Calculated properties

Within DFT-r2SCAN, La3Rh2B2N3 in I4/mmm is found to have a crystal density of 7.61 g/cc, an energy above the lowest-energy combination of other phases of -5 meV per atom, a cohesion energy of 6.25 eV atom⁻¹ and an electronic DOS g(E_F) of 0.20 per eV per atom.
A (10-17) slab of NaGdSe2 in R-3m was studied in DFT-r2SCAN, where its specific surface energy equals 0.47 J m-2.
Within r2SCAN+rVV10, ZnGaON in Pca21 is found to have a ΔE_f of -1.19 eV atom⁻¹.
Within r2SCANh, Mg25Zn7S32 in P-43m (no spin) is found to have a ΔE_f of -1.52 eV atom⁻¹.
Within r2SCAN+U with independent particles and HSE06's gap, Cs4MnF6 in R-3c (gap: HSE06, wavelength: 589, thickness: 500) is found to have a variation of the optical absorption onset with polarisation of 0.10 eV, an α at λ = 589 nm of 0.00 per μm, a theoretical maximum solar cell efficiency for a film 500 nm thick of 0.0 %, a high-frequency dielectric constant ε_∞ in the independent-particle approximation of 2.35 and a constringence of 71.0.
Within the study of adsorption in the RPA (on RPBE's orbitals and structures), a (0001) slab of Ru2Pt in R-3m (sites: 2) is found to have a ΔE_RPA(top − best non-top site) for CO of -0.28 eV.
YBO3 (yttrium borate) in Pnma was studied in DFT-r2SCAN, where its crystal density equals 4.09 g/cc, its energy above the lowest-energy combination of other phases equals 44 meV per atom and its cohesion energy equals 7.10 eV atom⁻¹.
Hg3O(AsO4) in P21/c was studied in DFT-HSE06, where its calculated minimum direct band gap equals 2.68 eV and its calculated band gap with SOC equals 2.63 eV.
ThB4 in P4/mbm was studied in r2SCAN+rVV10, where its volume per atom equals 10.8 Å3/atom. As measured, it has a volume of 10.83 Å³/atom (diffraction).
Within the study of adsorption in HSE06 (starting from r2SCAN's structures), the (010) surface of La3Sn4 in Cmcm is found to have an adsorption energy E_ads of O at the HSE06 level of -1.396 eV.
A (001) slab of AgAl3As2Te2 in P-4m2 was studied in RPBE, where its H adsorption energy (RPBE) equals 1.29 eV.
Within r2SCAN+U, Al2CrF9 in P-3m1 is found to have a volume per atom of 12.3 Å3/atom.
Within r2SCAN+rVV10, Ti6AuZn in Pm-3 is found to have a modulus of rigidity (G) of 70 GPa and an elastic modulus (E) of 180 GPa.
ScHf3N2 in P63/mmc was studied in DFT-r2SCAN, where its crystal density equals 10.84 g/cc, its energy above the lowest-energy combination of other phases equals 159 meV per atom, its cohesion energy equals 6.73 eV atom⁻¹ and its electronic DOS g(E_F) equals 0.41 per eV per atom.
ThMg2Pd5 in I4/mmm was studied in DFT-r2SCAN, where its volume per atom equals 17.1 Å3/atom.
Ti3Cu3O in Fd-3m was studied in DFT-r2SCAN, where its volume per atom equals 12.4 Å3/atom. In experiments on Ti3Cu3O (Fd-3m), the volume is 12.68 Å³/atom (diffraction).
A (112) slab of BaZnInPb2 in I4mm was studied in DFT-r2SCAN (remark: on the In side of (112), next to Ba and In), where its r2SCAN final-state (FS) energy of H2O split into neighbouring adsorbates equals -0.77 eV.
Ti3Fe2Si3 in P63/mcm was studied in DFT-r2SCAN, where its volume per atom equals 13.4 Å3/atom.
TaPd2Cu in Pmmn was studied in DFT-r2SCAN, where its crystal density equals 13.06 g/cc, its energy above the lowest-energy combination of other phases equals 21 meV per atom, its cohesion energy equals 5.31 eV atom⁻¹ and its electronic DOS g(E_F) equals 0.48 per eV per atom.
Within DFT-PBEsol, PtBiSb in P213 is found to have a total magnetic moment per atom of 0.00 μB/atom.
Within DFT-r2SCAN, GdB2O4F in P21/c is found to have a volume per atom of 9.7 Å3/atom.
Cd12Zn3GeS16 in I-43m was studied in r2SCANh, where its volume per atom equals 24.3 Å3/atom.
BaCu3Si2 in C2/m was studied in DFT-r2SCAN, where its total magnetic moment per atom equals 0.00 μB/atom.
orthorhombic lanthanum yttrium oxide was studied in an optimally tuned hybrid (PBE-based, with a spin-orbit correction), where its calculated optimally tuned hybrid-functional separation between the lowest direct gap and the fundamental gap equals 0.02 eV.
Fe3Ni2 in P4/mmm was studied in DFT-r2SCAN, where its Wulff shape elongation equals 1.01, its Wulff shape flatness equals 1, its Wulff area fraction of the main facet family equals 39 %, its weighted surface energy of the Wulff shape equals 2.46 J m-2, its 5 nm particle formation energy equals 0.149 eV atom⁻¹ and its ECS sphericity equals 0.95.
Within DFT-HSE06, LiGaMo2O8 in P-1 is found to have a calculated electronic band gap of 5.03 eV.
Zr3Cd4 in I4/mmm was studied in r2SCAN+rVV10, where its total magnetic moment per atom equals 0.00 μB/atom.
A (21-31) slab of MgAg6Zn6 in R-3 was studied in RPBE (remark: on (21−31), next to Mg and Zn), where its final-state energy E_FS for O2 dissociation (adjacent fragments, RPBE) equals -5.04 eV.
Within r2SCAN+rVV10, LiSbS in P4/nmm is found to have a crystal density of 3.93 g/cc, an energy above the lowest-energy combination of other phases of 39 meV per atom, a cohesion energy of 3.32 eV atom⁻¹ and an electronic DOS g(E_F) of 0.08 per eV per atom.
A (110) slab of Mn2Pd3 in I4/mmm was studied in RPBE, where its specific surface energy equals 1.36 J m-2.
Within DFT-r2SCAN, a (111) slab of Ni21Pb2P6 in Fm-3m (spin-unpolarized) is found to have a specific surface energy of 1.44 J m-2.
Au2InGa in P21/m was studied in r2SCAN+rVV10, where its crystal density equals 12.47 g/cc, its energy above the lowest-energy combination of other phases equals 15 meV per atom, its cohesion energy equals 3.55 eV atom⁻¹ and its electronic DOS g(E_F) equals 0.28 per eV per atom.